DFT results

PbSe in P63/mmc
functional: LDA
computed lowest direct band-gap energy E_dir: 1.031 eV
experimental value: PbSe (rocksalt, Fm-3m): smallest direct gap = 0.29 eV (300 K)

ordered MnSe0.5Te0.5 in P-6m2, +1.2% biaxial strain in the (0001) plane
functional: PBE
computed lowest direct band-gap energy E_dir: 0.571 eV
experimental value: MnSe0.5Te0.5 (alloy, P63mc): band gap = 2.7 eV (film, UV-visible optical transmission)

SnPbTe2 in P4/mmm, +0.8% uniaxial strain along [001]
functional: r²SCAN
computed lowest direct band-gap energy E_dir: 0.257 eV

SnMgN2 in R3m, on the lattice of MgGeN2
functional: HSE06
computed lowest direct band-gap energy E_dir: 1.335 eV
experimental value: unstrained SnMgN2 (alloy, Fm-3m): band gap = 2.3 eV

ordered Hf0.5Ti0.5O2 in P-4m2, at 20 GPa
functional: PBE
computed lowest direct band-gap energy E_dir: 2.495 eV

SnTl4S4 in P-43m
functional: GW (G₀W₀@PBE)
computed lowest direct band-gap energy E_dir: 1.855 eV
experimental value: SnTl4S4 (P21/c): band gap = 2.0 eV

SnGeBi4Te8, nanosheet, +2% uniaxial strain along a shortest lattice vector
functional: PBEsol
computed lowest direct band-gap energy E_dir: 0.901 eV

GeSi2O6 in C2, +0.8% uniaxial strain along [001]
functional: PBE0
computed lowest direct band-gap energy E_dir: 7.403 eV

cuprite (Cu2O)
functional: HSE06+D3(BJ)
computed lowest direct band-gap energy E_dir: 2.111 eV
experimental value: band gap = 2.2 eV (cuprite)

ordered Ga0.5Al0.5Sb in R3m
functional: WC
remark: doubtful: the gap is so narrow that the bands may be crossed or inverted
computed lowest direct band-gap energy E_dir: 0.091 eV

Sn2MgO3, nanosheet
functional: LDA
computed lowest direct band-gap energy E_dir: 2.271 eV

GeBi3SbTe7 in P3m1, at 1 GPa
functional: HSE06
remark: doubtful: the step to a band edge, which was taken from another method's bands, may not hold here
computed lowest direct band-gap energy E_dir: 0.534 eV

TiHfPb2O6 in Pmm2, +0.5% biaxial strain in the (001) plane
functional: PBE
computed lowest direct band-gap energy E_dir: 2.423 eV

Hf4P2Se3SCl2, nanosheet
functional: HSE06@PBE
computed lowest direct band-gap energy E_dir: 0.700 eV

ZrCdCSe in P3m1, +1% uniaxial strain along [0001]
functional: r²SCAN
computed lowest direct band-gap energy E_dir: 1.362 eV

wurtzite AlSb in P63mc, +2.4% biaxial strain in the (11-20) plane, other dimensions held
functional: HSE06@PBE
computed lowest direct band-gap energy E_dir: 1.378 eV
experimental value: unstrained AlSb (F-43m): smallest direct gap = 2.3 eV (300 K)